First-principles data

PtNiSiGe [Pm, no. 6], 1:1 superlattice; LDA; mass density: 10.66 g cm⁻³; average nearest-neighbour interatomic distance: 2.361 angstrom; a-axis length: 5.377 angstrom; b lattice parameter: 3.523 angstrom; lattice parameter c: 5.829 angstrom; lattice angle β of the conventional cell: 90.70 deg
ordered Al$_{0.5}$Ga$_{0.5}$N [P3m1, no. 156], 4:4 superlattice; PBEsol; V/N: 11 A^3/atom
CsRbSn$_{2}$Br$_{6}$ [P4/mmm, no. 123], 2:2 superlattice; PBE; formation energy per atom: -1.3 eV per atom
Sc$_{2}$AlGaN$_{4}$ [P3m1, no. 156], 1:1 superlattice; PBEsol; V/N: 13 A^3/atom
AlInMnNi [P4/mmm, no. 123], 4:4 superlattice; PET-OMat-S (machine-learned potential); V/N: 14 A^3/atom
InMnO3 [P63/mmc]; PBEsol (remark: not the ground state); electronic DOS in a window of about ±0.4 eV centered on the Fermi energy: 0.170 states/eV per atom; highest spin magnetic moment among all atomic sites: 3.337 Bohr magnetons; vs lab value: InMnO3 (hexagonal manganite, P63cm): ordered moment 3.25 μB (for Mn, 1.5 K, neutron powder diffraction)
Hf2N2IBr, sheet, two layers, parallel, I over Br; PBE+D3(BJ); interlayer binding energy of the bilayer: 0.253 J m⁻²
BaSrMn$_{2}$O$_{6}$ [P$\bar{6}$m2, no. 187], 1:1 superlattice; HSE06; highest spin magnetic moment among all atomic sites: 2.933 Bohr magnetons